Calculated properties

formula	symmetry	measured	method	volume per atom [Å3/atom]
A15 Zr3Au	Pm-3n	volume 20.64 Å³/atom (diffraction)	PET-OMATPES (a learned potential that was trained on r2SCAN), at its own relaxed structure and not DFT's	20.9
Ag2Lu	No. 139	-	DFT-PBE	20.7
InSmBa2Te5	No. 36	volume 35.76 Å³/atom (153 K, diffraction)	vdW-DF3-opt2	36.0
stannite-type SnCoCu2S4	-	volume 19.63 Å³/atom (diffraction)	LAK	20.5